compound & space group & system & functional & remark & result & measured \\
\hline
La$_{2}$Hf intermetallic & I4/mmm, tetragonal & - & r²SCAN+rVV10 & - & E$_{f}$ 0.2 eV atom⁻¹ & - \\
Mg2Ni2Zn & I4/mmm & - & DFT (r2SCAN) & - & mean atomic volume 14 Å3/atom & - \\
BaAg$_{3}$Al$_{2}$ intermetallic & Cmcm, orthorhombic & - & DFT (r2SCAN) & - & E$_{f}$ -0.3 eV atom⁻¹ & - \\
Ca3N2 & C2/m & - & r²SCAN, for its lowest face & - & E$_{surf}$ 0.41 J/m2; ionization potential of the surface 1.95 eV & - \\
Ti$_{3}$Sb (titanium antimonide) & Cmme, orthorhombic & (101) face & DFT (r2SCAN) & - & surface formation energy 1.5 J/m2 & - \\
CaCd(AsO$_{4}$)(OH) & C2/c, monoclinic & - & r²SCAN+U, scaled to measurement & - & Mn²⁺ emission energy (r2SCAN+U) 1.94 eV & - \\
C49 ZrSi$_{2}$ & - & - & DFT (r2SCAN) & - & mean atomic volume 17 Å3/atom & volume = 16.79 Å³/atom (diffraction) \\
CaHf2N2 & R-3m & - & DFT (r2SCAN) & - & bulk modulus B$_{0}$ 135 GPa & - \\
Sc$_{3}$Ti$_{3}$C$_{5}$ (scandium titanium carbide) & Cm, monoclinic & - & DFT-PBEsol & the magnetic order is undecided & total magnetic moment per atom 0.1 μ_B/atom & - \\
alpha-GeTe & R3m, rhombohedral & - & r²SCAN+D4 & - & E$_{f}$ 0.0 eV atom⁻¹ & formation enthalpy = -7.8 kcal/mol (298 K) \\
YCo intermetallic & Pm-3m, cubic & - & DFT (r2SCAN) & - & rigidity modulus 49 GPa; E 121 GPa & - \\
BN & P6$_{3}$/mmc, hexagonal & - & DFT (r2SCAN) & - & mean atomic volume 9 Å3/atom & volume = 9.04 Å³/atom (diffraction) \\
B2 HfPd & - & - & DFT (r2SCAN) & - & theoretical VBM–CBM gap 0.0 eV & - \\
Ba3O2(O2) & I4/mmm & (118) surface & DFT (r2SCAN) & - & surface formation energy 0.6 J/m2 & - \\
Ni$_{3}$Nb$_{7}$O$_{20}$ (nickel niobium oxide) & Cmmm, orthorhombic & - & DFT (r2SCAN) & - & mean atomic volume 11 Å3/atom & - \\
Sr2GaNbO6 & I4/m & (100) surface, another cut & DFT (r2SCAN) & - & surface formation energy 1.4 J/m2 & - \\
PtSiS & Pca2$_{1}$, orthorhombic & - & r²SCAN+rVV10 & - & rigidity modulus 93 GPa; E 233 GPa & - \\
Al$_{3}$Si$_{2}$As$_{3}$ & Pmn2$_{1}$, orthorhombic & - & hybrid DFT (HSE06) & - & theoretical VBM–CBM gap 1.7 eV & - \\
Mg$_{8}$V$_{15}$O$_{29}$(BO$_{3}$) & P1, triclinic & - & r²SCAN+U & - & rigidity modulus 66 GPa; E 175 GPa & - \\
LaCu$_{3}$S$_{3}$ (lanthanum copper sulfide) & Pnma, orthorhombic & - & HSE06+D3 & - & total magnetic moment per atom 0.0 μ_B/atom & - \\
brannerite-type MgV$_{2}$O$_{6}$ & - & - & r²SCAN+U & - & mean atomic volume 11 Å3/atom & volume = 11.28 Å³/atom (diffraction) \\
RePt$_{2}$ intermetallic & Immm, orthorhombic & - & DFT (r2SCAN) & - & total magnetic moment per atom 0.0 μ_B/atom & - \\
CsRhPd3Te2 & Amm2 & - & DFT (r2SCAN) & - & rigidity modulus 20 GPa; E 51 GPa & - \\
perovskite GdTiO$_{3}$ & - & - & DFT (r2SCAN) & - & density 7.16 g/cm³; energy relative to the most stable decomposition products 2 meV per atom; atomization energy per atom 6.94 eV atom⁻¹ & - \\